Simulation summary

According to DFT-LDA, PtS2 (P-3m1) has a V/N of 16.5 A^3/atom. When it is measured, the volume is 18.26 Å³/atom (diffraction). According to PW91, ordered Hf0.25Zr0.75O2 (P-4m2) (ε_[110] = +2%, uniaxial) has a calculated minimum direct energy gap of 4.050 eV. At the DFT (PBEsol) level, C1 F1 La1 Pr1 (R3m) shows a heat of formation of -1.48 eV atom⁻¹. According to HSE06@PBE, a freestanding sheet of Se1 Te1 W1 (+1% uniaxial strain along the shortest lattice vector, other dimensions fixed) has a calculated band gap Eg of 1.82 eV. At the SevenNet-l3i5 (machine-learned potential) level, Ba3ZrSn2O9 (P-3m1) shows a bulk modulus B of 145 GPa. At the revPBE level, half-Heusler HfPdSn (F-43m) shows a bulk modulus B of 117 GPa. According to PET-OMat-S (machine-learned potential), YScSb4 (Amm2) has a V/N of 26.0 A^3/atom. According to r2SCAN meta-GGA, Ga2 In3 N6 Sc1 (C2/m) has a V/N of 11.4 A^3/atom. According to r2SCAN meta-GGA, Ge1 O4 Zr1 (I-4m2) ((110)-plane biaxial strain: +1.5%) has a strain perpendicular to the (110) plane of -1.655 %. At the DFT (PBEsol) level, C1 Li4 O6 Ti1 (C2) ((001)-plane biaxial strain: -3%) shows a strain energy per atom of 7.411 meV atom⁻¹ and a half-trace of the in-plane stress tensor (compression negative) of -4.035 GPa. At the DFT (PBEsol) level, Al2 C3 Zr5 (R-3m) ((0001)-plane biaxial strain: -3%) shows a V/N of 15.5 A^3/atom. At the DFT (PBE) level, ordered Zr0.5Hf0.5S2 (P-4m2) shows a lowest q = 0 optical phonon frequency ν_opt (minus sign if imaginary) of -69.66 cm⁻¹. At the DFT (PBEsol) level, Co1 Cu1 (P-6m2) ((11-20)-plane biaxial strain: -2.4%) shows an electronic DOS in a window of about ±0.2 eV centered on the Fermi energy of 1.073 states/eV per atom, a mean Fermi speed of 3.026 10⁵ m/s, a spin polarization near EF of -67.21 %, a max. atomic spin moment ms of 1.544 Bohr magnetons, a strain energy per atom of 11.45 meV atom⁻¹ and a half-trace of the in-plane stress tensor (compression negative) of -6.618 GPa. According to DFT (PBEsol), H1 Li1 S1 (Ama2) has a static dielectric constant of 5.3. At the PBE+D3(BJ) level, MgZnCl4 (C2/m) (-1.6% biaxial strain in the (100) plane) shows a strain energy per atom of 3.305 meV atom⁻¹ and a half-trace of the in-plane stress tensor (compression negative) of -1.557 GPa. According to DFT (PBEsol), As4 La4 O1 Zn1 (P-43m) ((001)-plane biaxial strain: -3%) has a calculated band gap Eg of 0.00 eV. According to DFT (PBE), B4 Mn2 Os3 Sc2 (Pbam) has a heat of formation of -0.46 eV atom⁻¹. According to PBE+D3(BJ), As2 Ga2 Sr1 (P21/c) has a directional harmonic mean hole mass ⟨1/mh*⟩⁻¹ of 0.562 mₑ. At the PET-OMAD-S (machine-learned potential) level, Ca1 Ga2 Se4 (I-4) shows a V/N of 25.4 A^3/atom. Experiment gives Ca1 Ga2 Se4 (Fddd) a volume of 25.00 Å³/atom (diffraction). At the DFT (PBEsol) level, Ba1 Hf2 O6 Sr1 (Fm-3m) ((110)-plane biaxial strain: -0.8%) shows a half-trace of the in-plane stress tensor (compression negative) of -2.886 GPa. At the PET-OMat-S+D3(BJ) (machine-learned potential) level, La1 Mg4 Na1 Sb4 (P2/m) shows a bulk modulus B of 42 GPa. At the TPSS level, a freestanding sheet of I2 Pb1 shows a lowest q = 0 optical phonon frequency ν_opt (minus sign if imaginary) of 57.95 cm⁻¹. According to DFT (PBE), Ge3 Pb1 (P3m1) (using the SnGe3 cell parameters) has a nearest-neighbor distance averaged over all atoms of 2.533 Å and an avg. NN distance at the Pb site (4 neighbors) of 2.670 Å. At the DFT (PBEsol) level, Be1 Hg1 S8 Zn6 (P3m1) shows a directional harmonic mean hole mass ⟨1/mh*⟩⁻¹ of 0.742 mₑ.